Calculated properties

crystal, symmetry, system, functional, remark, result, experimental value
V4FeIr5, P4/mmm, -, MACE-MPA-0 (machine-learned potential), -, lowest q = 0 optical phonon frequency ν_opt (minus sign if imaginary) 45.42 cm^-1, -
Al2SeS, P-3m1, -, GW (G₀W₀@PBE), -, computed band gap 2.20 eV, -
NaLi2Rh3S6, R-3, -, HSE, doubtful, average electron effective mass 0.56 m₀, -
CuInSn6, R-3, -2.4% uniaxial strain parallel to [1-100], GGA-PBEsol, -, atomic volume 25.1 Å^3/atom, -
K2MnGeF6, R-3, "(0001) biaxial strain, ε = +1%", GGA-PBEsol, -, atomic volume 15.5 Å^3/atom, -
Ba2AgAu4Sb3, P-4m2, +2.25% uniaxial strain parallel to [110], HSE, -, density of states within about 0.2 eV of the Fermi energy 0.228 states/eV per atom, -
Co2NiCu5, C2/m, -, PET-OMat-S (machine-learned potential), -, formation enthalpy 0.15 eV per atom, -
Sr4Si3O10, I4/mmm, -, WC, -, "computed direct gap E_g,dir 4.047 eV", -
Y3GaO6, Cmc21, +1.6% uniaxial strain parallel to [100], HSE, -, atomic volume 13.3 Å^3/atom, -
Ni3Au2CuSn2, Pm, -1.2% uniaxial strain parallel to [100], r²SCAN+SOC, -, density of states within about 0.2 eV of the Fermi energy 0.520 states/eV per atom, -
MgAl2Se4, Aem2, -, MS-PBEl, -, computed band gap 2.79 eV, -
CCl3F3Ge, C2/m, -, HSE06+D3, -, lattice parameter along the a axis 12.13 Å; b 9.451 Å; c lattice constant 6.401 Å; calculated density 2.246 g cm⁻³; avg. NN distance r_NN 1.712 Å; lattice angle β of the conventional cell 91.96 degrees, -
In7GaSb5As3, P3m1, at 4 GPa, r²SCAN, -, atomic volume 29.8 Å^3/atom, -
Co6HfZrTiSi6, Fmm2, -, r²SCAN, -, lattice parameter along the a axis 5.211 Å; b 9.568 Å; c lattice constant 15.62 Å; calculated density 7.161 g cm⁻³; avg. NN distance r_NN 2.337 Å, -
PbNb2S6, P-31m, -, GGA-PBEsol, -, formation enthalpy -0.76 eV per atom, -
graphite (C), P63/mmc, +1.5% uniaxial strain along [1-100], HSE, -, computed band gap 0.00 eV, "unstrained C (graphite, P63/mmc): band gap 0.0 eV (0 K)"
C20F14N4, P-1, pressurized to 3 GPa, HSE06+D3(BJ), -, "computed direct gap E_g,dir 2.398 eV; directionally averaged hole effective mass (harmonic mean) 4.103 m₀", -
Cd4Mg2SeTe5, Cm, cell parameters taken from Hg4Mg2SeTe5, r²SCAN, -, average electron effective mass 0.13 m₀, -
H2Hg2O3, P-3m1, cell parameters taken from H2Cd2O3, rev-vdW-DF2, -, avg. NN distance r_NN 1.580 Å; mean distance between the mercury site and the 6 closest atoms 2.389 Å, -
Ta3W3Mo2, Cmm2, -, HSEsol, -, computed band gap 0.00 eV, -
Ca2Ni6SnC, R-3m, "(0001) biaxial strain, ε = +2.4%", PBEsol+DMFT, -, largest screened d-shell local moment in the paramagnetic phase 0.068 μB; maximum equal-time d-shell moment 0.983 μB; quasiparticle mass enhancement 1.378, -
RuCo2GeSi2, Amm2, +1% uniaxial strain parallel to [001], r²SCAN, -, magnetization M 0.31 Bohr magnetons per atom, -
CH4N2S, P21/c, pressurized to 8 GPa, HSE06+BSE, -, binding energy of the lowest zero-momentum exciton 1.429 eV; refractive index at 589 nm including excitonic effects 1.983, "CH4N2S (P21/c) at ambient pressure: refractive index 1.685 (at 589 nm, middle principal value, 298 K)"
Y2GaAlN4, C2/m, +1% uniaxial strain parallel to [010], HSE, -, distance from N to its farthest first-shell neighbor 2.357 Å; average strain perpendicular to the loading direction -0.340 %, -
Hf4N3, R-3m, "(0001) biaxial strain, ε = -3%", r²SCAN, -, atomic volume 12.6 Å^3/atom, -
AgBC4N4, P-43m, -, GW (G₀W₀@HSE06), -, energy at which optical absorption first reaches 10 per micrometre 8.195 eV; reflectance R at λ = 589 nm 4.000 %; n at 589 nm 1.500; imaginary part of the refractive index at 589 nm 0.000; n at 193 nm 1.657; imaginary part of the refractive index at 193 nm 0.000, -
Fr2NiH4, I4/mmm, -, HLE17, -, median optical transition energy 8.617 eV, -
Fe9Al2Ge, P-3m1, -, HSE, -, magnetization M 2.07 Bohr magnetons per atom, -
TiMn2Ga, Fm-3m, cell parameters taken from TiRu2Ga, r²SCAN-L, doubtful, density of states within about 0.2 eV of the Fermi energy 0.539 states/eV per atom; average Fermi velocity 2.328 10⁵ m/s; electron spin polarization in an energy window around E_F -7.89 %; maximum site-projected spin moment 2.254 μB, -
Mo4SSe3Te4, Cm, pressurized to 6 GPa, rev-vdW-DF2, -, computed band gap 0.20 eV, -
In4NSb3, I-42m, -, AM05, -, formation enthalpy 0.02 eV per atom, -
Ca2P2O7, C2/m, -, GGA-PBEsol, -, atomic volume 13.0 Å^3/atom, Ca2P2O7 (P41): volume 12.27 Å³/atom (diffraction)